formula, space group, system, method, remark, result, measured
indium manganese nickel selenide InMn₄NiSe₈, F4̄3m, -, vdW-DF2, doubtful, enthalpy of formation -0.4 eV/atom, -
intermetallic Ti₈V, I4/mmm, -, DFT-PBEsol, -, density of states within about 0.2 eV of the Fermi energy 2.049 states/eV per atom, -
Br2 Pb2 S1, R3̄m, -, r²SCAN+rVV10, -, lattice constant a 4.286 Å; lattice parameter c 29.52 Å; ρ_calc 6.431 g/cc; average distance from each atom to its closest neighbor 3.009 Å, -
As1 Au1 Cs5 P1, R3̄m, "0% unlike-species pairs, R3̄m ordering", DFT-HSE06, -, ρ_calc 5.057 g/cc; average distance from each atom to its closest neighbor 3.240 Å; lattice constant a 6.231 Å; lattice parameter c 56.69 Å, -
tantalum phosphide (TaP), I4₁md, "+2% strain along the [001] axis, no transverse cell relaxation", PET-OMAD-S+D3(BJ) (machine-learned potential), -, strain energy 5.122 meV per atom; uniaxial normal stress (compression negative) 5.415 GPa, -
manganese gallium germanide Mn₆GaGe, P4/mmm, -, DFT-HSE06, -, theoretical band gap 0.0 eV, -
KSbF4, C2, -, SevenNet-0 (machine-learned potential), without LO-TO splitting, top zone-centre optical mode 459 cm^-1, -
intermetallic Cu₄Ru₂NiAl₉, P4mm, -, DFT-PBEsol, -, minimum optical phonon frequency ω_min at the Γ point (imaginary modes negative) -26.82 cm^-1, -
GdSc2ZnN, P4/mmm, -, mBEEF, -, magnetic moment 1.5 μB per atom, -
Ba2Pt3CuSn4, P-4m2, -, DFT-r2SCAN, -, ρ_calc 9.638 g/cc; average distance from each atom to its closest neighbor 2.875 Å; lattice constant a 4.751 Å; lattice parameter c 10.68 Å; Cu-site bond length averaged over the 4 nearest neighbours 2.698 Å, -
lanthanum indium germanide La₃In₄Ge₂, C2/m, -1.5% (001) biaxial strain, DFT-HSE06, -, atomic volume 27 Å³ per atom, -
CuAu-I-type PtMn, -, -, PBEsol+DMFT, -, theoretical band gap 0.0 eV, "band gap = 0 eV (metallic, no gap)"